Computed values

We ran HSE06 on hexagonal NaAcSbH (P-6m2) (uniaxial [0001] strain of -1%) and found that its calculated electronic band gap is 1.09 eV.
We ran HSE06 on tetragonal Ir2CdAl (P4/mmm) (with the lattice vectors of Ir2ZnAl) and found that its calculated electronic band gap is 0.00 eV.
When tetragonal Ag3UO4 (I4/mmm) is calculated with r2SCAN (remark: doubtful), the calculated electronic band gap is 0.00 eV.
We ran r2SCAN on Nb2SiC (P63/mmc) and found that its calculated electronic band gap is 0.00 eV.
When cubic Ba2CrNbO6 (Fm-3m) is calculated with HSE06 (remark: not the ground state), the calculated electronic band gap is 3.47 eV.
When monoclinic La2YCu3O6 (C2/m) is calculated with HSE06, the calculated electronic band gap is 3.89 eV.
When tetragonal Mg3NiPd2 (P4/mmm) is calculated with HSE06, the calculated electronic band gap is 0.00 eV.
When orthorhombic dicalcium cuprate (Ca2CuO3) (Immm) is calculated with PBEsol+DMFT, the calculated electronic band gap is 1.22 eV. In experiments on it, the band gap is 1.7 eV (electron spectroscopy).
We ran PBEsol on Rh2PdAuNi4Ge4 (I4mm) (+1.6% biaxial strain in the (001) plane, other dimensions held) and found that its calculated electronic band gap is 0.00 eV.
We ran PBEsol on tetragonal Cu2InAuSn2 (P-4m2) and found that its calculated electronic band gap is 0.00 eV.
When orthorhombic Ca3GeO (Imma) is calculated with r²SCAN+D3(BJ), the calculated electronic band gap is 0.35 eV. In the lab, it shows a band gap of 0.8 eV (powder, diffuse reflectance).
When orthorhombic NbCrMo (Imma) is calculated with OFR2, the calculated electronic band gap is 0.00 eV.